First-principles data

| Formula | Symmetry | System | Functional | Volume [Å³/atom] | expt. |
|---|---|---|---|---|---|
| K3NaTe2O6 | P-3 | biaxially strained by -2.4% in the (0001) plane | r²SCAN+D4 | 17.2 | - |
| Sc2In2Al3N7 | R3m | biaxially strained by -3% in the (0001) plane | GGA-PBEsol | 9.9 | - |
| CaZn2 | P6/mmm | biaxially strained by -1% in the (0001) plane | r²SCAN | 21.5 | - |
| CuGe2N3 | Cmc21 | -0.8% biaxial strain in the (001) plane | GGA-PBE | 11.5 | - |
| In2TeN | R-3m | - | r²SCAN | 20.4 | - |
| TaNb4N5 | P-6m2 | biaxially strained by +1% in the (0001) plane | PET-OMat-S (machine-learned potential) | 11.3 | - |
| In3Al5P8 | Cm | - | PET-OMat-S (machine-learned potential) | 22.8 | - |
| magnesium oxide (MgO) | Fm-3m | - | GGA-PBEsol | 9.4 | volume = 9.35 Å³/atom (300 K, diffraction) |